Q: What does r²SCAN+rVV10 give for SrSi (strontium silicide) (space group Immm, No. 71)?
A: The atomic volume is 27.7 Å3/atom.
Experiment gives SrSi (Cmcm) a volume of 27.64 Å³/atom (diffraction).

Task: estimate the r2SCAN result for Ga₈TmGd₇O₂₄ (space group #8).
Answer: atomic volume 11.2 Å3/atom

Q: What does r²SCAN+rVV10 give for Ge2 N2 O1 (space group Cmc2$_{1}$, No. 36)?
A: The atomic volume is 13.6 Å3/atom.
Experimentally, it has a volume of 13.68 Å³/atom (diffraction).

Q: What does r2SCAN give for Hg$_{12}$Cd$_{11}$AuO$_{24}$ (mercury cadmium gold oxide) (space group C2/m, No. 12)?
A: The atomic volume is 15.7 Å3/atom.